First-principles data

According to DFT (PBEsol), FeTaO2Se2 [P2/m] (-1.5% uniaxial strain along [001]) has an average volume per atom of 15.6 Å3/atom. At the DFT (LDA) level, Ge3As4 [P31c] shows an average volume per atom of 23.5 Å3/atom. According to DFT (PBEsol), ordered Zr0.5Ti0.5O2 [P6_3mc] has an average volume per atom of 27.2 Å3/atom. According to DFT (PBE), a 2D slab of SiSe2 has an electron affinity (EA) of 5.19 eV. According to AM05, TaNb3AsP3 [Pmm2] (+0.75% axial strain in the [100] direction) has a calculated bandgap energy of 0.00 eV. According to DFT (PBEsol), In3GaAl2Sb6 [P3m1] ((11-20) in-plane biaxial strain of -1%) has a unit-cell edge length a of 4.444 Å, a lattice parameter c of 21.67 Å, a density of 5.323 g/cm³, an avg. NN distance r_NN of 2.690 Å, a shortest center-to-vertex distance in the Al coordination polyhedron of 2.639 Å and a longest Al–neighbour distance in the first coordination sphere of 2.704 Å. According to DFT (PBE), CoAgAl6 [P-6m2] has a DOS near E_F (about ±0.2 eV) of 0.498 states/eV per atom. At the SevenNet-0 (machine-learned potential) level, InAg3O2 [R-3m] (remark: doubtful: it relaxed to a cell whose proportions differ from the given one's by over 8%) shows an average volume per atom of 18.5 Å3/atom. At the DFT (r2SCAN) level, VSiC2 [P6_3mc] (-1.5% axial strain in the [1-100] direction) shows a unit-cell edge length a of 3.067 Å, a lattice parameter c of 10.54 Å, a density of 3.949 g/cm³, an avg. NN distance r_NN of 1.894 Å, a shortest center-to-vertex distance in the Si coordination polyhedron of 1.865 Å and a longest Si–neighbour distance in the first coordination sphere of 1.922 Å. According to HSE06@PBE, RbPt2S3 [R-3m] (fixed KPt2S3 cell) has a calculated E_g (direct) of 2.067 eV. At the DFT (PBEsol) level, PtPd3Ge4 [Pm] (-2% biaxial strain in the (001) plane) shows a unit-cell edge length a of 5.605 Å, a b-axis lattice constant of 3.547 Å, a lattice parameter c of 6.311 Å, a density of 10.65 g/cm³, an avg. NN distance r_NN of 2.471 Å and a shortest center-to-vertex distance in the Pt coordination polyhedron of 2.471 Å. According to GLLB-SC, Li3InF6 [Fm-3m] (remark: doubtful) has a harmonic mean of the directional hole effective masses of 2.523 m_e. At the MACE-MPA-0 (machine-learned potential) level, AuMn [Pm-3m] shows a highest Γ-point phonon frequency of the simulation cell of 169.6 1/cm. At the CHGNet 0.3.0 (machine-learned potential) level, ordered NiGe0.25Si0.75 [P2_1] ((001) in-plane biaxial strain of -4.5%) shows a strain energy of 16.07 meV/atom and an average in-plane stress (σ_xx + σ_yy)/2 (tensile > 0) of -5.268 GPa. According to DFT (r2SCAN), CrMn3O8 [P63mc] has a largest single-site spin moment (m_max) of 2.960 μ_B. According to EAM (force field), WMoAl10 [P312] (+1.5% uniaxial strain along [1-100]) has a strain energy of 0.715 meV/atom and a stress along the uniaxial loading direction (positive for tension) of 0.844 GPa. At the DFT (r2SCAN) level, ordered Ga0.5Al0.5P [Pmc2_1] shows a mean clamped-ion dielectric constant of 8.277 and a directionally averaged long-wavelength refractive index of 2.877. At the PET-OMat-S+D3(BJ) (machine-learned potential) level, ScNbO4 [P-4m2] shows an average volume per atom of 10.7 Å3/atom. According to WC, TiTa2Nb3N6 [Cm] has a DOS near E_F (about ±0.4 eV) of 0.352 states/eV per atom. According to DFT (PBEsol), Zn3SeTe2 [I-4m2] (+1.2% axial strain in the [001] direction) has a lowest optical-branch frequency at the BZ center (negative for an imaginary mode) of 50.73 1/cm. According to DFT (r2SCAN), NbO2 [I41/amd] (-1.5% biaxial strain in the (110) plane) has a strain along the (110) plane normal of 1.176 %. At the MACE-MPA-0+D3(BJ) (machine-learned potential) level, a 2D slab of Bi3SbTe6 (biaxial strain ε_∥ = -3%) shows a strain energy of 13.53 meV/atom and a mean normal membrane stress (tension positive) of -2.323 N/m. At the DFT (LDA) level, HfSeTe [P6_3mc] shows a calculated bandgap energy of 0.00 eV. At the DFT (PBE) level, wurtzite GaP [P63mc] (-0.75% biaxial strain in the (0001) plane) shows a unit-cell edge length a of 3.851 Å, a lattice parameter c of 6.410 Å, a density of 4.062 g/cm³, an avg. NN distance r_NN of 2.368 Å, a shortest center-to-vertex distance in the Ga coordination polyhedron of 2.368 Å and a longest Ga–neighbour distance in the first coordination sphere of 2.389 Å. Experimentally, GaP (P63mc) has a = 3.839, c = 6.34 Å (nanostructure, powder X-ray diffraction). Experimentally, unstrained GaP (F-43m) has a density of 4.1297 g/cm³ (single crystal, 300 K).